| crystal | space group | system | functional | remark | result | measured |
|---|---|---|---|---|---|---|
| ScGa3O6 | Cm | - | GFN1-xTB (tight binding) | - | volume 10 Å³ per atom | - |
| Zr2TiN3 | P-3m1 | - | PBE | - | density of states within about 0.2 eV of the Fermi level 0.343 states/eV per atom | - |
| MgBaGe | F-43m | - | SevenNet-l3i5 (machine-learned potential) | - | shear modulus (Hill average) 11.95 GPa; Young's modulus (Hill average) 32.56 GPa; elastic constant C11 71.31 GPa; elastic constant C12 23.47 GPa; elastic constant C44 7.21 GPa; Poisson's ratio (Hill average) 0.362 | - |
| ordered AlP0.5As0.5 | R3m | - | PBEsol | - | lowest optical phonon at the zone centre (negative if imaginary) 61.28 cm⁻¹ | - |
| In3AuNi2 | Cmmm | - | LDA | - | density of states within about 0.2 eV of the Fermi level 0.480 states/eV per atom | - |
| CoCrB2 | Amm2 | - | PET-OMat-S (machine-learned potential) | - | formation energy -0.4 eV per atom | - |
| ordered PdGe0.5Si0.5 | Pmc2_1 | +3.6% [001]/[100] shear strain | PET-MAD-S 1.6 (machine-learned potential) | - | energy relative to the unstrained cell 4.207 meV/atom; shear stress 2.458 GPa | - |
| CuAu-ordered In0.5Ga0.5Sb | - | - | SevenNet-l3i5 (machine-learned potential) | - | volume 33 Å³ per atom | - |
| WTaN2 | P3m1 | (0001) biaxial strain, ε∥ = +4.5%, ε⊥ = 0 | SevenNet-0 (machine-learned potential) | - | energy relative to the unstrained cell 79.15 meV/atom; mean in-plane stress, positive in tension 19.39 GPa | - |
| AgLiSe | P2_1 | biaxially strained by +0.5% in the (001) plane | PBEsol | - | longest distance from Li to its first shell of neighbours 3.396 Å; strain normal to the (001) plane -0.517 % | - |
| CuPt-ordered GaAlAs2 | R3m | -1% biaxial strain in the (0001) plane | HSE06@PBE | - | calculated smallest direct gap 1.477 eV | - |
| ordered Ge0.1875Si0.8125 | Cm | uniaxial strain ε = +2% along [100] | PBE | - | calculated band gap 0.4 eV | - |
| Al2Ru | Fddd | uniaxial strain ε = -2% along [100] | r²SCAN | - | longest distance from Ru to its first shell of neighbours 2.676 Å; mean transverse strain 0.422 % | - |
| Al2Ga2N3As | Pm | uniaxial strain ε = -1% along [100] | PBE | - | calculated band gap 0.0 eV | - |
| Cr3Ge | Pm-3n | biaxially strained by -2% in the (001) plane | PBE | - | volume 12 Å³ per atom | - |
| CsCl-type PdLi | - | - | PBEsol | - | formation energy -0.4 eV per atom | - |
| MnKF3 | Imma | - | PBE+U | - | formation energy -3.0 eV per atom | - |
| Bi2Se3 | - | nanosheet | PBE | - | lowest optical phonon at the zone centre (negative if imaginary) 37.49 cm⁻¹ | - |
| TaBiCs4F12 | P-3m1 | - | PBE | doubtful | lattice constant c 10.89 Å | - |
| Sc6BN7 | C2/m | - | SevenNet-0 (machine-learned potential) | - | formation energy -1.4 eV per atom | - |
| Al6P5As | Cm | on the lattice of Ga6P5As | PBEsol | - | hole mass (harmonic mean over directions) 0.357 m_e | - |
| fluorite CeO2 | - | pressure: 16 GPa | PET-OMat-S (machine-learned potential) | - | volume 13 Å³ per atom | CeO2 (Fm-3m) at ambient pressure: volume = 13.19 Å³/atom (295 K, diffraction) |
| Re4S2SeTe5 | Pm | - | PBE | doubtful: it includes the strain energy of another functional's geometry | formation energy 0.0 eV per atom | - |
| MoZrK2O6 | P4/mmm | - | r²SCAN | - | lattice constant a 4.040 Å; lattice constant c 8.143 Å; density 4.515 g/cm³; mean distance to the nearest neighbour 2.136 Å; shortest distance from O to its first shell of neighbours 1.851 Å; longest distance from O to its first shell of neighbours 2.020 Å | - |